Simulation summary

crystal & space group & lab value & method & volume [Å³ per atom] \\
\hline
GaGe2Sb & I-42d & - & DFT-r2SCAN & 26.0 \\
YNiSb & F-43m & volume = 20.96 Å³/atom (diffraction) & DFT-r2SCAN & 21.2 \\
Cu5 Ti1 & P$\bar{6}$2m & - & DFT-r2SCAN & 12.2 \\
Cl8 Fe2 Mn1 & C2/m & - & r2SCAN+U+rVV10 & 23.0 \\
wurtzite-derived Zn$_3$MoN$_4$ & - & volume = 12.33 Å³/atom (295 K, diffraction) & DFT-HSE06 & 12.2 \\
Se4 Sn1 Zr1 & P$\bar{3}$m1 & - & DFT-r2SCAN & 27.3 \\
ordered Mg$_{0.5}$Cd$_{0.5}$Po & R3m & - & r2SCAN+rVV10 & 37.0 \\
cubic spinel ZnIn$_2$O$_4$ & - & - & DFT-HSE06 & 12.7 \\